* tetragonal TlSe [I4/mcm]: r2SCAN+rVV10 volume 28 Å³ per atom; vs experiment: volume = 28.02 Å³/atom (diffraction)
* C2H14CuF8N2O4V2 [P-1]: r2SCAN+U+rVV10 volume 9 Å³ per atom; vs experiment: volume = 9.03 Å³/atom (100 K, diffraction)